DFT results

RuCuP (F-43m, no. 216); r²SCAN; elastic constant C44: 66.35 GPa; Poisson's ratio (Hill average): 0.351; longitudinal speed of sound in a polycrystal: 6.028 km/s; transverse speed of sound in a polycrystal: 2.887 km/s; elastic Debye temperature: 406.8 K
LaGe5 (Immm); HSE06; volume: 21 Å³ per atom
ordered Ga0.8Al0.2P0.4As0.6 (R3m, no. 160); HSE06; calculated band gap: 1.9 eV
Ta4Pt3 (P6/mmm, no. 191); MS-PBEl; density of states within about 0.2 eV of the Fermi level: 0.542 states/eV per atom
LaPdHgGa2 (F222, no. 22); r²SCAN; density of states within about 0.4 eV of the Fermi level: 0.567 states/eV per atom; highest zone-centre vibration of the computed cell: 216.9 cm⁻¹
BaO2 (Cmcm, no. 63); r²SCAN; energy of formation: -2.0 eV per atom [measured: BaO2 (I4/mmm): formation enthalpy -151.89 kcal/mol, or -2.1955 eV/atom (298 K)]
ordered Mg0.5Zn0.5O (P4/mmm, no. 123), uniaxially strained by +0.5% along [110]; r2SCANh; calculated band gap: 3.2 eV [measured: Mg0.5Zn0.5O (alloy, P63mc): band gap 4.5 eV (film)]
BeZn3O4 (P-4m2, no. 115); GGA-PBEsol; energy of formation: -1.7 eV per atom
CsK2Br3 (I4/mmm, no. 139); GGA-PBEsol; lowest optical phonon at the zone centre (negative if imaginary): 25.41 cm⁻¹; mean electronic relative permittivity: 2.621; long-wavelength refractive index (mean over directions): 1.619; birefringence (extraordinary less ordinary index): -0.002
Ni5BiTe2 (I4/mmm, no. 139); PBEsol+DMFT; largest lasting moment of a d shell in the paramagnet: 0.094 μB; largest instantaneous moment of a d shell: 0.975 μB; mass enhancement of the quasiparticles: 1.408
Nb3Ir (Pm-3n, no. 223); r²SCAN; lattice constant a: 5.150 Å; density: 11.45 g/cm³; mean distance to the nearest neighbour: 2.651 Å; shortest distance from Nb to its first shell of neighbours: 2.575 Å; longest distance from Nb to its first shell of neighbours: 3.154 Å [measured: a = 5.135 Å (A15), density 11.52 g/cm³]
TiNi2As2 (P-3m1); r2SCAN+rVV10; volume: 15 Å³ per atom
TiTaPd2Si2 (Amm2); r²SCAN; lowest optical phonon at the zone centre (negative if imaginary): 92.05 cm⁻¹
Sr3Si5 (P-62m, no. 189); GGA-PBEsol; resistivity at 300 K: 91 μΩ cm
MgPdZn2 (P4/mmm, no. 123); r²SCAN; lowest optical phonon at the zone centre (negative if imaginary): 115.9 cm⁻¹; resistivity from phonons at 300 K (in the basal plane): 6.177 μΩ cm; resistivity from phonons at 300 K (along c): 7.872 μΩ cm; electron-phonon coupling constant λ: 0.383; electrons' mean free path at 300 K: 13.60 nm
ordered SrPbGeSb1.5As0.5 (Cm, no. 8); r²SCAN; hole mass (harmonic mean over directions): 0.399 m_e; highest zone-centre vibration of the computed cell: 174.7 cm⁻¹; energy of mixing from Sr2Ge4Sb3As and Sr2Pb4Sb3As in the Cm structure: 27.93 meV/atom